formula  space group  case  expt.  functional  remark  result
WNi6Ga  P4/mmm, #123  -  -  DFT (LDA)  -  density of states within about 0.4 eV of the Fermi level 0.739 states/eV per atom
Mo3Co3Al2  R32, #155  (10-10) facet, 8.0 Å film  -  DFT-PBEsol  -  work function 4.58 eV
D019 Fe3Ga  P63/mmc  (10-10) surface, 4.4 Å film  -  DFT-HSE06  -  work function 4.61 eV
V3Cu  Pm-3n, #223  neutral vanadium monovacancy, 32-atom cell, V-rich  -  PET-OMat-S (machine-learned potential)  -  formation energy 2.28 eV
V6MoGe  Pm-3, #200  -  -  DFT (LDA)  -  density of states within about 0.4 eV of the Fermi level 0.979 states/eV per atom
A15 Mo3Al  -  Nb replacing Al, 25% Nb  -  DFT (LDA)  doubtful: differences from other cells or methods may come from unequal k-meshes, smearings or other settings  density of states within about 0.4 eV of the Fermi level 0.551 states/eV per atom
La6RhCo  R-3, #148  Ni replacing Rh, 1 in 4  -  BLYP  -  density of states within about 0.4 eV of the Fermi level 1.286 states/eV per atom
Mg2CdZn2O5  I-4m2, #119  Au replacing Mg, 1 in 10  -  r²SCAN+D3(BJ)  -  net spin moment of the cell 1 μB; largest spin moment on one atom 0.211 μB
β-germanium nitride  -  P replacing N (site 2 of 2), 1 in 24  -  DD-r²SCANH  -  calculated widest gap near the Fermi level 2.660 eV; calculated gap between filled and empty levels 2.660 eV
PdAu3  P63/mmc, #194  -  PdAu3 (alloy, Fm-3m): formation enthalpy = -32 kJ/mol, or -0.082 eV/atom (298 K, direct reaction calorimetry)  DFT-r2SCAN  -  formation energy -0.08 eV/atom
Sn3Te4  R-3m, #166  neutral Te-on-Sn antisite (site 2 of 2), 28-atom cell, Sn-rich  -  DFT (LDA)  doubtful: it includes the strain energy of another functional's geometry  formation energy 0.99 eV
NbWMoSe6  Cm  -  -  rVV10  -  density of states within about 0.4 eV of the Fermi level 0.412 states/eV per atom
MgTaRh2  P4/mmm, #123  (110) facet, 10.7 Å film  -  DFT-PBEsol  -  density of states within about 0.2 eV of the Fermi level 0.689 states/eV per atom
zinc-blende beryllium selenide  -  -  band gap = 4.0 eV  evGW0@r²SCAN  -  calculated widest gap near the Fermi level 3.758 eV; calculated gap between filled and empty levels 3.758 eV
PtTe  R-3m, #166  Se replacing Te, 1 in 26  -  r²SCAN+D3(BJ)  -  lattice constant a 3.946 Å; lattice constant c 20.19 Å; mean distance from the doped site to its 3 nearest neighbours 2.469 Å; change in volume per atom -0.589 %
Sc12TiAl3  P4/mmm, #123  -  -  DFT-PBEsol  -  density of states within about 0.4 eV of the Fermi level 1.299 states/eV per atom